DFT results

compound & space group & case & functional & result & lab value \\
\hline
BiTeI & C2/m & - & r2SCAN+rVV10 & formation energy from the elements -0.38 eV/atom & BiTeI (P3m1): formation enthalpy -0.2853 eV/atom (298 K, EMF data of Aliev and Babanly 2008) \\
Hg$_3$SnF$_6$ & R$\bar{3}$ & - & HSE06 & computed band gap 2.99 eV & - \\
CaO2 & C2/c & - & HSE06 & computed band gap 5.17 eV & - \\
Y6Pt7As5 & P-62m & - & r2SCAN & computed band gap 0.00 eV & - \\
BeAlF$_5$ & P4/n & - & r2SCAN & formation energy from the elements -3.69 eV/atom & - \\
La$_2$Zr$_3$Si$_4$ & P2$_1$/c & - & r2SCAN & density ρ 5.63 g cm⁻³; energy above the convex hull of competing phases 21 meV/atom; atomization energy per atom 5.70 eV/atom; DOS at the Fermi level 0.67 per eV per atom & - \\
BiZnO2Cl & P4mm & compare: mixture & PBEsol & V$_{PBEsol}$ 17.59 A^3/atom; E$_f$ (PBEsol) -1.358 eV/atom & - \\
Ta4RuC3 & P3m1 & - & r2SCAN & average volume per atom 12.4 A^3/atom & - \\